Q: What does r²SCAN+rVV10 give for Ba2Pt2I (space group P63/mmc) (remark: the magnetic order is undecided)?
A: The largest atom-resolved magnetic moment is 0.11 μ_B, the magnetisation μ0M is 0.01 T, the absolute value of the spin polarization at EF is 25 % and the min(E_non-FM) − EFM is 0.0 meV per magnetic atom.

Q: What does r²SCAN+rVV10 give for Rb2Mo2O7 (space group P21/c)?
A: The enthalpy of formation is -2.27 eV/atom.

Task: estimate the r²SCAN result for LaOS (space group Cmce).
Answer: atomic volume 19.6 A^3/atom
Experiment gives LaOS (Cmce) a volume of 19.43 Å³/atom (diffraction).

Task: estimate the r²SCAN, with polar phonons by Feynman's polaron result for NaZnF3 (space group R3c).
Answer: electron large-polaron effective mass 1.190 m_0

Task: estimate the r²SCAN+rVV10 result for OsSbP (space group Pmn21).
Answer: lowest Γ-point optical vibrational wavenumber 105 1/cm, maximum phonon frequency ω_max at Γ (with NAC) 469 1/cm and average polar-mode frequency ⟨ω⟩ 168 1/cm

Q: What does r²SCAN give for V3MoH4 (space group C2/m)?
A: The highest Γ-point phonon frequency without LO–TO splitting is 1584 1/cm, the minimum optical vibrational frequency is 137 1/cm and the ν(H) for oscillation in unison with its own images is 1380 1/cm.

Task: estimate the r²SCAN+rVV10 result for TiTcRuSb (space group F-43m).
Answer: atomic volume 16.1 A^3/atom

Task: estimate the HSE result for BiCd2VO6 (space group Cmc21).
Answer: computed bandgap energy 3.56 eV
In the lab, it shows a band gap of 2.78 eV (powder, 295 K, diffuse reflectance).

Q: What does HSE give for hexagonal GaP?
A: The computed lowest direct bandgap is 2.13 eV, the ρ is 4.09 g cm⁻³ and the energy relative to the most stable decomposition products is 10 meV per atom.
Experiment gives GaP (wurtzite, P63mc) a band gap of 2.13 eV (nanostructure, 4 K). Experiment gives GaP (zincblende, F-43m) a density of 4.13 g/cm³ (300 K).

Task: estimate the optB86b-vdW result for ZrTeSe (space group P3m1).
Answer: enthalpy of formation -1.13 eV/atom

Q: What does r²SCAN+D4 give for Y4O5Cl2 (space group R-3m)?
A: The enthalpy of formation is -3.66 eV/atom.

Task: estimate the G₀W₀@r²SCAN (with r²SCAN's spin-orbit coupling added) result for Sc(IO3)3 (space group P63).
Answer: computed smallest direct gap from G0W0 with spin-orbit coupling 6.18 eV and computed direct QP gap minus fundamental QP gap (G_0W_0, SOC included) 0.06 eV

Task: estimate the HSE result for SrTeO3 (space group P21/m).
Answer: computed bandgap energy 3.09 eV

Q: What does r²SCAN give for HfNiGe (space group Pnma) (no spin)?
A: The enthalpy of formation is -0.77 eV/atom.

Task: estimate the GGA-PBEsol result for RhIrAl2 (space group P4/mmm).
Answer: electrical resistivity due to phonon scattering at 300 K along the least resistive direction 5.20 μΩ-cm, resistivity anisotropy ρ_max/ρ_min 1.05 and square-wire resistivity ρ (w = 8 nm, T = 300 K) 36.7 μΩ-cm

Task: estimate the r²SCAN result for Heusler Ru2MnGa.
Answer: enthalpy of formation -0.34 eV/atom